Formula	Space group	Case	Theory	Remark	Magnetic moment per atom [μB/atom]	measured
CrN2Ti	#123	(110) biaxial strain, ε = -1.2%	DFT (LDA)	-	0.5	-
KOSV	#25	-	DFT (r2SCAN)	-	0.5	-
Gd2Se8Si2Sr	#9	-	PBE+U	-	0.0	-
La2MnVO6	Fm-3m	-	DFT-PBEsol	not the ground state; doubtful	0.2	-
F3FeNa	#63	ferromagnetic configuration	DFT (r2SCAN)	-	0.8	-
CuFeIr2Ti4	#166	-	RPBE	-	0.1	-
FeMnPt2	#47	+1.6% uniaxial strain parallel to [010]	DFT-PBE	-	0.0	-
InVTe4	P2/m	+2.25% biaxial strain in the (001) plane	DFT (r2SCAN)	-	0.2	-
Co2F2O	#139	-	PBE+U	-	0.0	-
Fe2Pd3Pt3	#65	at 20 gigapascals	DFT (r2SCAN)	-	1.2	-
CCrTiZr	#187	-	DFT-PBEsol	-	0.5	-
Na2NiO7P2	#15	-	PBE+U	-	0.2	-
AgCo2Rh	#156	-	PW91	-	1.0	-
CrNbO6PbSr	#216	-	hybrid DFT (HSE06)	-	0.3	-
Fe2LuO4	#12	(001) biaxial strain, ε = +2%	DFT (r2SCAN)	-	0.0	unstrained Fe2LuO4 (R-3m): net moment 0.414 μB/atom (a saturated moment, from the magnetisation)
I2NiO8	-	atomically thin sheet	HSEsol	-	0.2	-
LiNiO4V	#63	-	AM05	-	0.3	-
CoCu	#65	-	DFT-PBEsol	-	0.8	-
NbSe4V	-	atomically thin sheet	DFT (LDA)	doubtful	0.1	-
Ni	-	-	DFT (LDA)	-	0.6	saturation moment per atom 0.62 μB (0 K)
L12 Fe3Ni	Pm-3m	-3.6% biaxial strain in the (111) plane, other dimensions held	DFT-PBEsol	-	1.2	-
BiRuO3	R3m	-	hybrid DFT (HSE06)	-	0.2	-
O6Pb2RuZr	#123	-	WC	-	0.2	-
HfO4V	#123	-	DFT (LDA)	-	0.2	-
BiGaMnTe4	-	atomically thin sheet	RPBE	-	0.6	-
NbO4V	#119	-	DFT-PBE	-	0.3	-
IrCo5	Amm2	at 6 GPa	DFT-PBE	-	1.3	-
RuCo4Ni2	Cm	+1.6% biaxial strain in the (010) plane	DFT-PBEsol	-	1.1	-
HfV2IrO8	C2/m	-	TPSS	-	0.1	-
alpha-Fe	-	-	DFT-PBE	-	2.2	saturation moment per atom 2.2 μB (bcc)
MnO6Sr2Ti	#123	P4/mmm atomic arrangement with 33% mixed pairs	DFT-PBE	-	0.3	-
HfO8RuTi2	#12	-	WC	-	0.2	-